Computed values

Within r2SCAN, KSr₂GdS₄ [I4/mmm, no. 139] is found to have a highest magnetic moment on any atom of 6.97 μ_B, a saturation magnetic polarisation Js of 0.00 T and an energy gain of the FM state over the most stable alternative spin configuration of -3 meV per magnetic atom.

Within r2SCAN, CrNiGe [Pnma] is found to have a highest magnetic moment on any atom of 3.22 μ_B, a saturation magnetic polarisation Js of 0.00 T, an absolute spin polarisation at the Fermi level of 0.0 % and an energy gain of the FM state over the most stable alternative spin configuration of -23 meV per magnetic atom.

Within r2SCAN, ZrFeP [Pnma, no. 62] is found to have a highest magnetic moment on any atom of 2.31 μ_B, a saturation magnetic polarisation Js of 0.00 T, an absolute spin polarisation at the Fermi level of 0.0 % and an energy gain of the FM state over the most stable alternative spin configuration of -73 meV per magnetic atom.

Within r2SCAN+U, NiInF₆ [C2, no. 5] is found to have a highest magnetic moment on any atom of 0.94 μ_B, a saturation magnetic polarisation Js of 0.00 T and an energy gain of the FM state over the most stable alternative spin configuration of -1 meV per magnetic atom.

Mn4NCl5 [I-4] was studied in r2SCAN+U+rVV10, where its highest magnetic moment on any atom equals 3.91 μ_B, its saturation magnetic polarisation Js equals 0.00 T and its energy gain of the FM state over the most stable alternative spin configuration equals -77 meV per magnetic atom.

NaAgF₃ [Cc, no. 9] was studied in HSE06, where its highest magnetic moment on any atom equals 0.59 μ_B, its saturation magnetic polarisation Js equals 0.00 T and its energy gain of the FM state over the most stable alternative spin configuration equals -26 meV per magnetic atom.

Within r2SCAN, MgCoNiGa [F4̄3m, no. 216] is found to have a highest magnetic moment on any atom of 1.30 μ_B, a saturation magnetic polarisation Js of 0.00 T, an absolute spin polarisation at the Fermi level of 0.0 % and an energy gain of the FM state over the most stable alternative spin configuration of -90 meV per magnetic atom.

GdGa₂ [P4₂/mmc, no. 131] was studied in r2SCAN, where its highest magnetic moment on any atom equals 7.19 μ_B, its saturation magnetic polarisation Js equals 0.01 T, its absolute spin polarisation at the Fermi level equals 7 % and its energy gain of the FM state over the most stable alternative spin configuration equals -3 meV per magnetic atom.

U₁₁C₄S₄ [C2/m, no. 12] was studied in r2SCAN, where its highest magnetic moment on any atom equals 2.03 μ_B, its saturation magnetic polarisation Js equals 0.00 T, its absolute spin polarisation at the Fermi level equals 0.0 % and its energy gain of the FM state over the most stable alternative spin configuration equals -5 meV per magnetic atom.

VMoF₆ [R3̄, no. 148] was studied in r2SCAN+U, where its highest magnetic moment on any atom equals 1.76 μ_B, its saturation magnetic polarisation Js equals 0.55 T and its energy gain of the FM state over the most stable alternative spin configuration equals 2.7 meV per magnetic atom.

KLa₂NiO₅ [P2₁/c, no. 14] was studied in r2SCANh, where its highest magnetic moment on any atom equals 0.81 μ_B, its saturation magnetic polarisation Js equals 0.09 T and its energy gain of the FM state over the most stable alternative spin configuration equals 0.0 meV per magnetic atom.

Na7Mn2Cl8F3 [Pmm2] was studied in r2SCAN+U, where its highest magnetic moment on any atom equals 4.17 μ_B and its saturation magnetic polarisation Js equals 0.00 T.

Ga₂CrReO₈ [Cmmm, no. 65] was studied in r2SCAN (remark: the magnetic order is undecided), where its highest magnetic moment on any atom equals 2.31 μ_B, its saturation magnetic polarisation Js equals 0.00 T and its energy gain of the FM state over the most stable alternative spin configuration equals -2.1 meV per magnetic atom.

Na₂MnCl₄ [Fd3̄m, no. 227] was studied in PBE, where its highest magnetic moment on any atom equals 4.22 μ_B, its saturation magnetic polarisation Js equals 0.00 T and its energy gain of the FM state over the most stable alternative spin configuration equals -1 meV per magnetic atom.

high-temperature V3O5 [C2/c] was studied in r2SCAN+U, where its highest magnetic moment on any atom equals 1.67 μ_B and its saturation magnetic polarisation Js equals 0.00 T. Measurements on V3O5 (P2/c) find an ordered moment of 1.05 μB (for V, 1.5 K, neutron powder diffraction).

CoFeAlO4 [Imma] was studied in r2SCAN+U, where its highest magnetic moment on any atom equals 3.99 μ_B, its saturation magnetic polarisation Js equals 0.33 T and its energy gain of the FM state over the most stable alternative spin configuration equals -61 meV per magnetic atom. Measurements on CoFeAlO4 (spinel, Fd-3m) find a saturation moment per atom of 0.133 μB (0 K).

Within r2SCAN+rVV10, MnNi₂P₂ [P2₁/m, no. 11] is found to have a highest magnetic moment on any atom of 2.69 μ_B, a saturation magnetic polarisation Js of 0.00 T, an absolute spin polarisation at the Fermi level of 0.0 % and an energy gain of the FM state over the most stable alternative spin configuration of -26 meV per magnetic atom.

Within r2SCAN, KFeP [P6₃/mmc, no. 194] is found to have a highest magnetic moment on any atom of 2.98 μ_B, a saturation magnetic polarisation Js of 0.00 T and an energy gain of the FM state over the most stable alternative spin configuration of -218 meV per magnetic atom.

Within r2SCAN, MgMnSi₂ [Pnma, no. 62] is found to have a highest magnetic moment on any atom of 1.92 μ_B, a saturation magnetic polarisation Js of 0.00 T, an absolute spin polarisation at the Fermi level of 0.0 % and an energy gain of the FM state over the most stable alternative spin configuration of -74 meV per magnetic atom.

Within PBE+U, Cs₃CoFeO₅ [Pm, no. 6] is found to have a highest magnetic moment on any atom of 3.38 μ_B, a saturation magnetic polarisation Js of 0.00 T and an energy gain of the FM state over the most stable alternative spin configuration of -418 meV per magnetic atom.

Bi2FeAlO6 [R3] was studied in r2SCAN+U, where its highest magnetic moment on any atom equals 3.95 μ_B, its saturation magnetic polarisation Js equals 0.00 T and its energy gain of the FM state over the most stable alternative spin configuration equals -11 meV per magnetic atom.

Within r2SCAN, Lu₄NbTl₃ [I4/mcm, no. 140] is found to have a highest magnetic moment on any atom of 0.37 μ_B, a saturation magnetic polarisation Js of 0.06 T, an absolute spin polarisation at the Fermi level of 5 % and an energy gain of the FM state over the most stable alternative spin configuration of 1 meV per magnetic atom.

Within PBE, Y₄Sc₃As₃ [P6₃mc, no. 186] is found to have a highest magnetic moment on any atom of 0.09 μ_B, a saturation magnetic polarisation Js of 0.04 T, an absolute spin polarisation at the Fermi level of 22 % and an energy gain of the FM state over the most stable alternative spin configuration of 2 meV per magnetic atom.

NiAg₇OF [P3̄m1, no. 164] was studied in r2SCAN, where its highest magnetic moment on any atom equals 1.49 μ_B, its saturation magnetic polarisation Js equals 0.00 T, its absolute spin polarisation at the Fermi level equals 0.0 % and its energy gain of the FM state over the most stable alternative spin configuration equals -38 meV per magnetic atom.

Within r2SCAN, Y2Co15Zn2 [R-3m] is found to have a highest magnetic moment on any atom of 1.90 μ_B, a saturation magnetic polarisation Js of 1.19 T, an absolute spin polarisation at the Fermi level of 58 % and an energy gain of the FM state over the most stable alternative spin configuration of 131 meV per magnetic atom.

Within r2SCAN+U, Na₆Li₄Cr₅F₂₄ [I4₁/a, no. 88] (remark: the magnetic order is undecided) is found to have a highest magnetic moment on any atom of 3.09 μ_B and a saturation magnetic polarisation Js of 0.43 T.

MnSbSe₂I [C2/m, no. 12] was studied in PBE, where its highest magnetic moment on any atom equals 4.28 μ_B, its saturation magnetic polarisation Js equals 0.00 T and its energy gain of the FM state over the most stable alternative spin configuration equals -46 meV per magnetic atom.

Cs2AgMnF6 [P42/mnm] was studied in r2SCAN, where its highest magnetic moment on any atom equals 3.28 μ_B, its saturation magnetic polarisation Js equals 0.27 T and its energy gain of the FM state over the most stable alternative spin configuration equals 6.4 meV per magnetic atom.

MnCoPtSi [F4̄3m, no. 216] was studied in r2SCAN, where its highest magnetic moment on any atom equals 3.79 μ_B, its saturation magnetic polarisation Js equals 1.34 T, its absolute spin polarisation at the Fermi level equals 99 % and its energy gain of the FM state over the most stable alternative spin configuration equals 59.5 meV per magnetic atom.

CuF3 [P6322] was studied in r2SCAN, where its highest magnetic moment on any atom equals 1.13 μ_B, its saturation magnetic polarisation Js equals 0.00 T and its energy gain of the FM state over the most stable alternative spin configuration equals -165 meV per magnetic atom.

Na₅Mn₆P₆ [Cmm2, no. 35] was studied in r2SCAN, where its highest magnetic moment on any atom equals 3.62 μ_B, its saturation magnetic polarisation Js equals 0.00 T, its absolute spin polarisation at the Fermi level equals 0.0 % and its energy gain of the FM state over the most stable alternative spin configuration equals -470 meV per magnetic atom.

GdPt₂BeSi [I4mm, no. 107] was studied in r2SCAN, where its highest magnetic moment on any atom equals 7.16 μ_B, its saturation magnetic polarisation Js equals 0.00 T, its absolute spin polarisation at the Fermi level equals 0.0 % and its energy gain of the FM state over the most stable alternative spin configuration equals -41 meV per magnetic atom.